Simulation summary

## Zr<sub>4</sub>TaC<sub>4</sub> (I4/m)
r²SCAN results
ΔE<sub>f</sub>: -0.86 eV atom⁻¹

## CdAlSbTe (R3m)
r²SCAN results
ΔE<sub>f</sub>: -0.40 eV atom⁻¹

## Al<sub>4</sub>Ti<sub>12</sub>N<sub>7</sub> (P6<sub>3</sub>mc), spin-restricted
r²SCAN results
ΔE<sub>f</sub>: -1.41 eV atom⁻¹

## Bi<sub>4</sub>Cu<sub>4</sub>W<sub>7</sub>O<sub>29</sub>(SeO<sub>3</sub>) (P1)
HSE results
ΔE<sub>f</sub>: -1.60 eV atom⁻¹

## ErPdSi (Pmmn)
r²SCAN results
ΔE<sub>f</sub>: -1.07 eV atom⁻¹

## Cu<sub>16</sub>Zn<sub>8</sub>Sn<sub>7</sub>WS<sub>32</sub> (Cm)
r2SCANh results
ΔE<sub>f</sub>: -0.59 eV atom⁻¹

## Nd<sub>5</sub>Te<sub>7</sub> (C2/m)
r²SCAN results
ΔE<sub>f</sub>: -1.71 eV atom⁻¹

## Ba3(BO3)P (P63/mmc)
r²SCAN results
ΔE<sub>f</sub>: -2.50 eV atom⁻¹

## CuMnHfS<sub>4</sub> (Imma)
r²SCAN results
ΔE<sub>f</sub>: -1.18 eV atom⁻¹

## CuHg<sub>2</sub>InTe<sub>4</sub> (Pmn2<sub>1</sub>)
r2SCAN+rVV10 results
ΔE<sub>f</sub>: -0.24 eV atom⁻¹

## TiRh<sub>3</sub>Zn<sub>2</sub> (Cmmm)
r2SCAN+rVV10 results
ΔE<sub>f</sub>: -0.74 eV atom⁻¹

## beta-Ta2H (C222)
r²SCAN results
ΔE<sub>f</sub>: -0.19 eV atom⁻¹
experiment: Ta2H (phase not stated): formation enthalpy = -32.6 kJ/mol (single crystal, 298 K)

## LiPt<sub>3</sub>B (P-62m)
r²SCAN results
ΔE<sub>f</sub>: -0.55 eV atom⁻¹

## Ca<sub>2</sub>Ni<sub>6</sub>As<sub>5</sub> (I4/mmm)
r²SCAN results
ΔE<sub>f</sub>: -0.60 eV atom⁻¹

## ScVO<sub>3</sub> (Ibca)
r2SCAN+U results
ΔE<sub>f</sub>: -3.22 eV atom⁻¹

## Zr<sub>36</sub>Ge<sub>17</sub>SbN<sub>18</sub> (P-6m2)
r²SCAN results
ΔE<sub>f</sub>: -1.27 eV atom⁻¹

## AgCu<sub>15</sub>Mo<sub>8</sub>O<sub>32</sub> (C2)
r2SCANh results
ΔE<sub>f</sub>: -1.36 eV atom⁻¹

## PdHf<sub>23</sub>N<sub>12</sub> (Pmm2), spin-restricted
r²SCAN results
ΔE<sub>f</sub>: -1.27 eV atom⁻¹

## ScZr<sub>3</sub>N<sub>2</sub> (P6<sub>3</sub>/mmc)
r²SCAN results
ΔE<sub>f</sub>: -1.30 eV atom⁻¹

## marcasite-type ruthenium ditelluride (Pnnm), spin-restricted
r²SCAN results
ΔE<sub>f</sub>: -0.40 eV atom⁻¹
experiment: RuTe2 (Pa-3): formation enthalpy = -121.1 kJ/mol (powder, 298.15 K, Knudsen effusion mass spectrometry at 860-1030 K)

## Ho<sub>2</sub>CoGa<sub>8</sub> (P4/mmm)
r²SCAN results
ΔE<sub>f</sub>: -0.49 eV atom⁻¹

## Hf<sub>2</sub>ZnAl<sub>5</sub> (Pbam)
r²SCAN results
ΔE<sub>f</sub>: -0.42 eV atom⁻¹

## ordered Hg<sub>0.2</sub>Zn<sub>0.8</sub>S (R3m)
r2SCAN+rVV10 results
ΔE<sub>f</sub>: -0.80 eV atom⁻¹

## Sr20Au7ScO32 (I-42m)
r2SCANh results
ΔE<sub>f</sub>: -2.29 eV atom⁻¹